Computed values

compound & space group & case & measured & functional & remark & result \\
\hline
hexagonal Xe & P6$_3$/mmc & - & Xe (fcc, Fm-3m): band gap 9.3 eV & TM & - & computed lowest direct band-gap energy E$_{dir}$ 6.318 eV \\
CuAu-ordered GaP$_{0.5}$As$_{0.5}$ & - & +1% biaxial strain in the (001) plane & GaP0.5As0.5 (alloy, F-43m): smallest direct gap 2.04 eV (polycrystal, 1e+17 carriers per cm³, 300 K, electroreflectance) & LDA & - & computed lowest direct band-gap energy E$_{dir}$ 1.029 eV \\
Pb2H4O2SSe & Pc & - & - & r2SCAN & - & effective mass of electrons 0.66 m_e \\
trigonal Ti$_3$NbAl$_2$N$_2$ & P3m1 & - & - & r2SCAN & - & cell parameter a 2.990 Å; unit cell dimension c 13.78 Å; density ρ 4.958 g/cc; nearest-neighbor distance averaged over all atoms 2.276 Å \\
orthorhombic CoPt$_2$Cu$_2$Al & Fmm2 & at 6 GPa & - & PBEsol & - & computed E$_g$ 0.00 eV \\
orthorhombic MoGaO$_4$ & Cmmm & - & - & PBEsol & - & B$_0$ 228 GPa \\
In$_2$Sb$_2$STe$_5$ & - & 2D sheet, on the lattice of Bi2Sb2STe5 & - & PBEsol & doubtful & WF 5.01 eV \\
monoclinic Au$_2$Ag$_2$In & C2/c & - & - & HSE06 & - & atomic volume 18.3 Å³/atom \\
rhombohedral Ga$_6$AlP$_6$As & R3m & - & - & EV93 & - & computed lowest direct band-gap energy E$_{dir}$ 1.770 eV \\
monoclinic Rh$_2$Co & C2/m & - & - & PET-OMat-S (machine-learned potential) & - & enthalpy of formation 0.04 eV/atom \\
rhombohedral BiAlCl$_6$ & R$\bar{3}$ & - & - & PBEsol & doubtful & directionally averaged hole effective mass (harmonic mean) 1.282 m_e \\
monoclinic Sc$_4$SnTe$_4$ & C2/m & - & - & r2SCAN & - & density ρ 5.253 g/cc; nearest-neighbor distance averaged over all atoms 2.920 Å; cell parameter a 13.93 Å; lattice constant b 4.145 Å; unit cell dimension c 10.25 Å; conventional-cell β 120.2 degrees \\
hexagonal Sc$_3$Sb$_2$Te & P6$_3$/mmc & +2% uniaxial strain along [1-100] & - & HSE06 & - & N(E) within ~0.4 eV of E$_F$ 0.328 states/eV per atom \\
vacancy-ordered double perovskite Cs$_2$SnCl$_6$ & Fm$\bar{3}$m & - & volume 30.78 Å³/atom (diffraction) & BLYP & - & atomic volume 37.2 Å³/atom \\
tetragonal NiAg$_8$ & I4/mmm & +6.75% shear strain between [001] and [100] & - & PBEsol & - & reflectance R at λ = 589 nm 81.55 %; n at 589 nm 0.969; absorption index k at 589 nm 4.139; absorption index k at 193 nm 1.402 \\
monoclinic AuSb$_3$O$_6$ & P2/m & on the lattice of AuBi3O6 & - & r2SCAN & - & B$_0$ 72 GPa \\
monoclinic C$_{12}$H$_9$NOS$_2$ & P2$_1$/c & - & volume 11.04 Å³/atom (100 K, diffraction) & HSE06+D3 & - & atomic volume 11.1 Å³/atom \\
rhombohedral Co$_3$Ga$_2$In$_2$ & R$\bar{3}$m & - & - & PET-OMat-S (machine-learned potential) & - & lowest zone-center optical phonon frequency (negative if imaginary) 79.27 cm^-1 \\
trigonal RuRh$_4$Ni$_5$ & P3m1 & - & - & PET-OMat-S (machine-learned potential) & - & C$_{44}$ 67.57 GPa; polycrystalline Poisson's ratio ν (Hill average) 0.323; aggregate compressional wave velocity V$_P$ 5.663 km s⁻¹; transverse wave speed c$_T$ in a polycrystalline solid 2.895 km s⁻¹; Debye temperature from elastic constants 414.4 K \\
NiRuF6 & P312 & -3% uniaxial strain along [1-100] & - & PBEsol & - & computed E$_g$ 0.00 eV \\
cubic Sr$_2$MnNbO$_6$ & Fm$\bar{3}$m & started as Fm-3m & - & LAK & - & N(E) within ~0.2 eV of E$_F$ 0.160 states/eV per atom; spin polarisation near the Fermi level 100 %; maximum site-projected spin moment 3.740 Bohr magnetons \\
tetragonal CrFe$_5$Zn$_2$ & I4/mmm & - & - & PBEsol & doubtful & C$_{44}$ 151.3 GPa; polycrystalline Poisson's ratio ν (Hill average) 0.257; aggregate compressional wave velocity V$_P$ 6.339 km s⁻¹; transverse wave speed c$_T$ in a polycrystalline solid 3.624 km s⁻¹; Debye temperature from elastic constants 537.3 K \\
tetragonal Ba$_2$SeH$_2$ & I4/mmm & - & - & PBEsol & - & B$_0$ 38 GPa \\
monoclinic As$_2$Se$_3$ & C2/m & at 3 GPa & - & r2SCAN+D3(BJ) & - & directionally averaged hole effective mass (harmonic mean) 0.251 m_e \\